rock salt YS (Fm3̄m, #225) was studied in DFT (r2SCAN), where its K0 equals 100 GPa. As measured, it has a bulk modulus of 96.9 GPa (single crystal, sound velocity at 30 MHz).
Within WC, C15 Rh₂Eu is found to have a computed energy band gap of 0.00 eV.
trigonal AlK₂F₆ (P3̄m1, #164) (at 15 GPa) was studied in WC, where its volume equals 10.9 Å^3/atom.
Cd3ZnTe2Se2 (Fmm2) (P1 order with 67% unlike pairs) was studied in Stillinger-Weber (force field), where its volume equals 29.3 Å^3/atom.
rhombohedral InAgSe₂ (R3̄m, #166) was studied in PBEsol+D3(BJ), where its DOS near EF (about ±0.2 eV) equals 0.373 states/eV per atom and its average Fermi velocity equals 4.730 10⁵ m/s.
Mg3Zn3S4Se2 (P3m1) was studied in r²SCAN50, where its computed energy band gap equals 5.72 eV.
Within r²SCAN+D3(BJ), monoclinic C₂₈H₁₀F₈Se₄ (P2₁/c, #14) is found to have a computed smallest direct gap of 1.689 eV.
rhombohedral Ni₂Co₄Ir (R3m, #160) was studied in BEEF-vdW, where its magnetization M equals 1.17 μ_B/atom.
orthorhombic CO₂ (Pnma, #62) was studied in rVV10 (remark: doubtful: two programs disagree under rVV10), where its lowest optical phonon frequency at Γ (imaginary shown as negative) equals 46.46 cm⁻¹.
Within DFT (r2SCAN), rhombohedral LuSiO (R3̄m, #166) (+1.12% shear strain between [11-20] and [1-100]) is found to have a direction-averaged hole mass mh (harmonic mean) of 0.614 m_e, an E_strain of 0.450 meV/atom and a tangential stress of 0.795 GPa.
Within LAK, Tl3AsS3 (R3m) (-0.8% biaxial strain in the (0001) plane) is found to have a volume of 30.0 Å^3/atom. In experiments on unstrained Tl3AsS3 (R3m), the volume is 26.41 Å³/atom (diffraction).
Within PBEsol+D3, tetragonal ZnCdGeSe₄ (I4̄, #82) (-4.5% biaxial strain in the (001) plane, other dimensions held) is found to have a CBM effective mass of 0.12 m_e.
monoclinic YBi₂S₄Cl (C2/m, #12) (at 1 GPa) was studied in M06-HF, where its computed energy band gap equals 6.89 eV.
Within hybrid DFT (HSE06), B2 GaCo (Pm3̄m, #221) (+0.75% biaxial strain in the (111) plane) is found to have a volume of 11.6 Å^3/atom. Experiment gives unstrained GaCo (Pm-3m) a volume of 11.98 Å³/atom (diffraction).
Within DFT (r2SCAN), Y2PbSi (Amm2) is found to have a volume of 25.4 Å^3/atom.
Within DFT (PBEsol), orthorhombic MnB₄ (Immm, #71) (spins 120° spiral) is found to have a unit-cell edge length a of 2.931 Å, a lattice parameter b of 4.586 Å, a cell length c of 5.347 Å, a density of 4.536 g/cc and a ⟨dNN⟩ of 1.772 Å. As measured, MnB4 (C2/m) has a density of 4.45 g/cm³ (X-ray density).
Within PET-MAD-S 1.6 (machine-learned potential), CsNa2NbO4 (I-42m) is found to have a K0 of 43 GPa.
Within MVS, triclinic ZnNa₂Br₂I₂ (P1, #1) is found to have a computed smallest direct gap of 4.740 eV.
V2CuGe (Ama2) was studied in SevenNet-0 (machine-learned potential), where its VRH shear modulus G equals 25.00 GPa, its Young's modulus (Voigt–Reuss–Hill average) equals 71.02 GPa, its Poisson's ratio from the Hill-averaged bulk and shear moduli equals 0.420, its speed of sound (longitudinal, polycrystalline) equals 4.961 km/s, its transverse wave speed cT in a polycrystalline solid equals 1.839 km/s and its ΘD (elastic) equals 261.9 K.
trigonal Zn₂Ga₂O₅ (P3̄m1, #164) was studied in rev-vdW-DF2 (remark: doubtful), where its direction-averaged hole mass mh (harmonic mean) equals 1.293 m_e.
tetragonal PbO₂ (I4₁/amd, #141) (+2% biaxial strain in the (100) plane) was studied in DFT (PBEsol), where its volume equals 16.5 Å^3/atom. Measurements on unstrained PbO2 (P42/mnm) find a volume of 13.88 Å³/atom (diffraction).
Within DFT (PBEsol), cubic MnNaRbH₆ (F4̄3m, #216) is found to have a maximum spin magnetic moment on a single atom of 3.045 μB, a MAE (positive for easy axis) of 0.000 meV/atom, a Ku of 0.000 MJ/m³ and an orbital contribution to the magnetic moment of the most magnetic element of 0.001 μB.
triclinic Cd₃PbSe₂S₂ (P1, #1) (P1 order with 68% unlike pairs) was studied in DD-r²SCANH, where its computed energy band gap equals 2.18 eV.
α-PbO (P4/nmm, #129) was studied in optB88-vdW, where its volume equals 21.5 Å^3/atom. As measured, it has a volume of 19.83 Å³/atom (295 K, diffraction).